## Ru4CoAu4 [I4/mmm], -2.4% biaxial strain in the (100) plane
DFT-PBEsol results
lattice constant c: 3.714 angstrom
density: 15.93 g/cm^3
average nearest-neighbor distance: 2.617 angstrom
d$_{min}$(Co–first shell): 2.693 angstrom
maximum distance from Co to its first-shell neighbors: 3.037 angstrom
strain perpendicular to the (100) plane: 3.206 %

## Pt$_2$Si$_3$ [P6$_3$/mmc, #194], biaxial ε$_∥$ = +3%, (10-10) plane
DFT-r2SCAN results
lattice constant c: 12.38 angstrom
density: 9.630 g/cm^3
average nearest-neighbor distance: 2.474 angstrom
d$_{min}$(Pt–first shell): 2.433 angstrom
maximum distance from Pt to its first-shell neighbors: 2.793 angstrom
strain perpendicular to the (10-10) plane: -3.068 %
lab value: Pt2Si3 (P63/mmc): a = 3.841, c = 11.924 Å (film, X-ray diffraction)

## U-Rh-Ga compound URhGa$_{5}$ [P4/mmm, tetragonal], uniaxial strain ∥ [100]: +1.6%
DFT-r2SCAN results
lattice constant c: 6.682 angstrom
density: 9.185 g/cm^3
average nearest-neighbor distance: 2.651 angstrom
d$_{min}$(U–first shell): 2.929 angstrom
maximum distance from U to its first-shell neighbors: 3.341 angstrom
avg. transverse strain ε$_T$: -0.311 %
lab value: unstrained URhGa5 (HoGa5Co type, P4/mmm): a = 4.299, c = 6.8 Å

## CO$_2$ [Pbcn, #60]
HSE06+D3 results
lattice constant c: 5.966 angstrom
density: 1.560 g/cm^3
average nearest-neighbor distance: 1.162 angstrom
d$_{min}$(O–first shell): 1.162 angstrom
maximum distance from O to its first-shell neighbors: 1.162 angstrom
lab value: CO2 (dry ice, Pa-3): density 1560 kg/m³

## Co$_2$Si$_2$Ta [I4/mmm, #139], biaxial ε$_∥$ = +1.2%, (100) plane
DFT-r2SCAN results
lattice constant c: 9.781 angstrom
density: 9.334 g/cm^3
average nearest-neighbor distance: 2.322 angstrom
d$_{min}$(Ta–first shell): 2.793 angstrom
maximum distance from Ta to its first-shell neighbors: 3.060 angstrom
strain perpendicular to the (100) plane: -1.024 %

## HgInSbSe [R3m, #160]
DFT-PBEsol results
remark: doubtful
lattice constant c: 21.75 angstrom

## In2Al4P5Sb [P3m1], +1.5% biaxial strain in the (10-10) plane
DFT-HSE06 results
lattice constant c: 20.17 angstrom
density: 3.546 g/cm^3
average nearest-neighbor distance: 2.438 angstrom
d$_{min}$(P–first shell): 2.378 angstrom
maximum distance from P to its first-shell neighbors: 2.568 angstrom
strain perpendicular to the (10-10) plane: -0.986 %

## Cl$_2$HgO$_2$Pb$_2$ [C2/m, #12], biaxial ε$_∥$ = +1.2%, (010) plane
r2SCAN+rVV10 results
remark: doubtful: two programs disagree under rev-vdW-DF2
lattice constant c: 7.922 angstrom
d$_{min}$(Hg–first shell): 2.058 angstrom
maximum distance from Hg to its first-shell neighbors: 2.058 angstrom